DFT results

Crystal; Symmetry; Case; Theory; Volume [Å³ per atom]; experimental value
Mg2ZnCd2S5; Imm2, orthorhombic; -; PET-OMAD-S+D3(BJ) (machine-learned potential); 22.0; -
2H-silver aluminate; -; +2% strain applied along the [0001] axis; MS-PBEl; 11.4; unstrained AgAlO2 (P63/mmc): volume 11.09 Å³/atom (diffraction)